Calculated properties

compound; space group; case; theory; remark; result; measured
LiNbO3-type FeO3Ti; -; -; DFT-PBEsol; doubtful; "density of states N(E) averaged over approximately E_F ± 0.2 eV 0.466 states/eV per atom; electron spin polarization in an energy window around E_F -100 %"; -
HfTi2VO8; Cm; -; DFT-PBE; -; "min. Hf–1NN distance 1.985 Å; largest Hf–ligand distance in the first coordination shell 2.311 Å"; -
galena (PbS); No. 225; -; DFT-PBEsol; -; "G_H 32.93 GPa; Hill Young's modulus E_H 83.58 GPa; elastic tensor component C11 149.8 GPa; elastic tensor component C12 15.51 GPa; elastic tensor component C44 19.54 GPa; ν_H 0.269"; shear modulus = 31.9 GPa (295 K, Voigt-Reuss-Hill average of measured elastic constants), Young's modulus = 70.2 GPa (300 K, from measured sound speeds, ultrasonic pulse-echo), C11 = 127 GPa (galena, single crystal, 298 K), C12 = 29.8 GPa (300 K), C44 = 23 GPa (300 K), Poisson's ratio = 0.28 (300 K, ultrasonic pulse-echo)
Pb2SO5; C2/m; -; DFT-PBEsol; -; mean atomic volume 15 Å³ per atom; volume = 15.39 Å³/atom (diffraction)
O6Pb2TiZr; No. 14; -; DFT-PBEsol; -; heat of formation -2.4 eV per atom; -
Pb4SeTe3; No. 160; -; PET-OMat-S (machine-learned potential); -; mean atomic volume 35 Å³ per atom; -
half-Heusler TiPtGe; F-43m; +1% biaxial strain in the (111) plane; DFT-HSE06; -; theoretical minimum vertical band gap 2.510 eV; -
NiPdPt2Si4; No. 6; -; DFT-PBEsol; -; theoretical energy gap 0.0 eV; -
SeTeZn2; No. 166; -; PW91; -; "density of states N(E) averaged over approximately E_F ± 0.2 eV 0.309 states/eV per atom; Fermi-surface average of v_F 6.227 10⁵ m/s"; -
NbO8TaV2; No. 2; in the ferromagnetic phase; DFT-r2SCAN; doubtful: it includes the strain energy of another functional's geometry; heat of formation -2.9 eV per atom; -
MgSnN2; P3m1; -2% biaxial strain in the (0001) plane; DFT-PBE; -; lattice strain perpendicular to the (0001) planes 1.255 %; -
CoGePtSi; No. 31; -; DFT-PBEsol; -; density of states N(E) averaged over approximately E_F ± 0.2 eV 0.249 states/eV per atom; -